compound; symmetry; case; functional; remark; result; measured
Ta₃Mo₃Si₂C₄; P3m1; -; GGA-PBEsol; -; formation energy -0.42 eV/atom; -
MgCdZn₂Te₄; Pm; -; GGA-PBE; -; ⟨d_NN⟩ (Te site, 4-fold coordination) 2.756 Å; -
NbZrAlN₃; I4mm; keeping the NbZrCrN₃ lattice; HSE; -; calculated E_g 0.00 eV; -
Al₄P₂AsSb; Amm2; -; PET-OMat-S (machine-learned potential); -; softest optical mode frequency at q = 0 (negative if unstable) 52.78 1/cm; -
SrNb2O6; P4/mmm; +1.5% biaxial strain in the (001) plane; GGA-PBEsol; -; average volume per atom 13.9 A^3/atom; unstrained SrNb2O6 (P21/c): volume = 13.18 Å³/atom (diffraction)
Ge₁₁Si; P3m1; -; MACE-MPA-0 (machine-learned potential); -; average volume per atom 23.1 A^3/atom; -
AgLiTa2O6; Cmmm; -; rSCAN; -; calculated E_g 1.94 eV; -
YBiTeSe; R3m; -; GGA-PBEsol; -; calculated E_g 0.00 eV; -
Ge₇Si; Amm2; +6.75% shear deformation between [001] and [100]; HSE; -; calculated E_g 0.00 eV; -
BaSrHfSnO₆; F4̄3m; +1.5% axial strain along [110] at fixed cross-section; HSE06@PBE; -; calculated E_g (direct) 5.724 eV; -
tetradymite-type Sb₂SeTe₂; -; -; MACE-MPA-0 (machine-learned potential); doubtful: it includes the strain energy of another functional's geometry; formation energy -0.19 eV/atom; -
Mg₂PtO₄; Imma; -; DFT-LDA; -; electron effective mass 0.69 m0; -
Mg₄AlSb; R3̄m; -; r²SCAN; doubtful; density of states within about 0.2 eV of the Fermi energy 0.195 states/eV per atom; -
ScGaAl₂N₄; Pm; -; GGA-PBE; -; "lattice parameter a 5.124 Å; lattice parameter b 3.245 Å; c lattice constant 5.698 Å; mass per unit volume 3.938 g/cm^3; average nearest-neighbor distance 1.927 Å; lattice angle β of the conventional cell 90.10 °"; -
Pb₅Se₃Te₂; C2/m; biaxially strained by -2.4% in the (0001) plane; GGA-PBEsol; -; "strain energy per atom 7.721 meV per atom; mean biaxial stress (tension positive) -1.730 GPa"; -
Sn₃Ge₄Se₄Te₃; R3m; biaxially strained by +0.8% in the (0001) plane; GGA-PBEsol; -; "strain energy per atom 0.837 meV per atom; mean biaxial stress (tension positive) 0.695 GPa"; -
Li₆SiMoO₈; Pm; -; GGA-PBE; -; calculated E_g 2.67 eV; -
Zn₄P₃; R3̄m; -; DFT-LDA; -; softest optical mode frequency at q = 0 (negative if unstable) 35.67 1/cm; -
Zr₄In₂CN; P3̄m1; -; GGA-PBEsol; -; "mass per unit volume 7.353 g/cm^3; average nearest-neighbor distance 2.478 Å; lattice parameter a 3.313 Å; c lattice constant 14.74 Å; ⟨d_NN⟩ (Zr site, 3-fold coordination) 2.267 Å"; -
TiVO4; Cmmm; -1% uniaxial strain along [010]; RPBE; -; calculated E_g 0.00 eV; -
Cs3Sr; Pm-3m; -; MACE-MPA-0 (machine-learned potential); -; formation energy 0.14 eV/atom; -
SnGeSb4Te8; -; sheet, -1.6% uniaxial strain in its plane, at right angles to a shortest lattice vector; HSE; -; calculated E_g (direct) 0.531 eV; -
MgZnO₂; R3m; -; GGA-PBEsol; -; average volume per atom 11.9 A^3/atom; -
ScSn₂NbO₆; P4/mmm; -; MACE-MPA-0 (machine-learned potential); -; softest optical mode frequency at q = 0 (negative if unstable) -236.7 1/cm; -